When ruarsite (RuAsS) in P2$_1$/c is calculated with HSE06, the computed band gap is 1.57 eV. Experimentally, it has an optical gap of 1.2 eV (arsenopyrite type, 298 K, approximate, diffuse reflectance).
When CsYZnSe$_3$ in Cmcm is calculated with HSE06, the computed band gap is 3.05 eV. In the lab, it shows a band gap of 2.29 eV (orthorhombic, single crystal, (001) face).
We ran r²SCAN on Ca$_3$La$_3$Sb$_4$ in Amm2 and found that its computed band gap is 0.00 eV.
We ran r²SCANh on ordered MgSe$_{0.2}$S$_{0.8}$ in I-4 and found that its computed band gap is 4.50 eV.
We ran HSE06 on BaMgH$_4$ in Cmcm and found that its computed band gap is 3.26 eV.
We ran HSE06 on Na$_2$BeH$_4$ in P-3m1 and found that its computed band gap is 5.54 eV.
When ordered PbZr$_{0.5}$Ti$_{0.5}$O$_3$ in R3m is calculated with vdW-DF-cx, the computed band gap is 2.60 eV.
We ran HSE06 on Ge$_2$Si$_7$Cl in R-3m and found that its computed band gap is 0.95 eV.
We ran HSE06 on BaHgOSe in P6$_3$mc and found that its computed band gap is 1.47 eV.
When ZnAlPS in R3 is calculated with r²SCAN, the computed band gap is 2.65 eV.
When lithium metagermanate in Cmc2$_1$ is calculated with DD-r²SCANH with spin-orbit coupling, the computed band gap is 7.75 eV. Experiment gives it an optical gap of 6.0 eV.
We ran HSE06 on delafossite copper gallium oxide and found that its computed band gap is 2.43 eV. When CuGaO2 (R-3m) is measured, the band gap is 2.55 eV (powder, optical absorption).
When Y$_3$PS$_3$ in R3c is calculated with r²SCAN+rVV10, the computed band gap is 1.19 eV.
We ran HSE06 on Cs2NaLaAs2 in P3m1 and found that its computed band gap is 0.00 eV.
We ran r²SCAN+U on lead cobalt tungstate in C2/m and found that its computed band gap is 2.32 eV.
When L21 Pd$_2$MnGe is calculated with PBE, the computed band gap is 0.00 eV.
When SiAsH in R3 is calculated with HSE06, the computed band gap is 3.02 eV.
We ran r²SCAN on CaZrAsN in P4/nmm and found that its computed band gap is 0.17 eV.
We ran HSE06 on Ca2MgSi2O7 in P-421m and found that its computed band gap is 6.26 eV. When it is measured, the optical gap is 7.0 eV (roughly, between 10 K and room temperature, from the excitation spectra of Eu²⁺).
We ran r²SCAN on Ti6MoIr in I4/mmm and found that its computed band gap is 0.00 eV.
When CaCu$_3$S$_4$ in P-3m1 is calculated with r²SCAN, the computed band gap is 0.00 eV.
When tellurium dioxide in P3$_1$21 is calculated with r²SCANh, the computed band gap is 3.64 eV. Experimentally, TeO2 (amorphous) has an optical gap of 3.44 eV.
We ran r²SCAN on YReOs in P3m1 and found that its computed band gap is 0.00 eV.
When RbBiHf$_2$O$_6$ in Cm is calculated with an optimally tuned hybrid with spin-orbit coupling, the computed band gap is 5.07 eV.